Calculated properties

| Compound | Space group | System | Method | Remark | Calculated bandgap energy [eV] | experiment |
|---|---|---|---|---|---|---|
| SnIn$_5$Sb$_3$Te | P1, no. 1 | -3.6% uniaxial strain along [010] | HSEsol | doubtful: the gap is so narrow that the bands may be crossed or inverted | 0.1 | - |
| AlAu2Cu9 | P-3m1 | - | MS-B86bl | - | 0.0 | - |
| Sn$_3$Ni$_2$Cu$_4$Sb$_3$ | R32, no. 155 | +3% biaxial strain in the (11-20) plane, other dimensions held | HSE06 hybrid DFT | - | 0.0 | - |
| VIr2Zn | P4/mmm | at 8 GPa | AM05 | - | 0.0 | - |
| 2H delafossite CuYO$_2$ | - | +2.4% shear strain between [11-20] and [1-100] | TM | - | 2.6 | unstrained CuYO2 (phase not stated): optical gap 3.5 eV |
| Pt$_{10}$RhIr | C2/m, no. 12 | +4.5% biaxial strain in the (001) plane | HSE06 hybrid DFT | - | 0.0 | - |
| Pt$_8$Ti | I4/mmm, no. 139 | - | HSE06 hybrid DFT | - | 0.0 | - |
| IrO2 | P42/mnm | +1% uniaxial strain along [110] | DFT-LDA | - | 0.0 | unstrained IrO2 (rutile, P42/mnm): band gap 0 eV (metallic, no gap) |
| Sn3As2Se3S3 | P1 | - | DFT (PBEsol) | - | 0.0 | - |
| GeSiCSn | P3m1, no. 156 | at 10 GPa | r2SCAN meta-GGA | - | 0.0 | - |
| W$_2$Ti$_2$N$_3$ | I4/mmm, no. 139 | - | HSE06 hybrid DFT | - | 0.0 | - |
| SnAgCsCl$_6$ | P312, no. 149 | - | r2SCAN meta-GGA | - | 2.3 | - |
| Ba$_4$SbSe$_2$Br | I4/mmm, no. 139 | - | HISS | - | 1.3 | - |
| ZrIrCu | Cmcm | at 20 GPa | r²SCAN+D3(BJ)-ATM+SOC | - | 0.0 | - |
| vacancy-ordered double perovskite Rb2SnCl6 | Fm-3m | +2% uniaxial strain along [001] | HSE06 hybrid DFT | - | 3.8 | unstrained Rb2SnCl6 (Fm-3m): optical gap 4.42 eV (powder, diffuse reflectance) |
| Ga$_2$Au$_2$ScCa | P$\bar{3}$m1, no. 164 | at 8 GPa | AM05 | - | 0.0 | - |
| MgGaZnTa | I$\bar{4}$m2, no. 119 | on the lattice of TaZnGaAl | HISS | - | 0.0 | - |
| CdZnTe2 | R3m | +2.25% shear strain between [1-100] and [0001] | HSE06 hybrid DFT | - | 1.6 | - |
| CaSe$_2$ | C2/m, no. 12 | - | HSE06 hybrid DFT | - | 1.0 | - |
| HgPb$_3$Te$_4$ | Cmmm, no. 65 | - | HSE06 hybrid DFT | - | 0.0 | - |
| BiScRa$_2$O$_6$ | Fm$\bar{3}$m, no. 225 | - | HSE06 hybrid DFT | - | 3.2 | - |
| Sr2ZrMnO6 | Fm-3m | - | DFT (PBEsol) | not the ground state | 1.2 | - |
| 3C-RuBaO$_3$ | - | - | HSE06 hybrid DFT | - | 0.0 | - |
| Ca$_2$PAt | R$\bar{3}$m, no. 166 | - | HSE03 | - | 2.3 | - |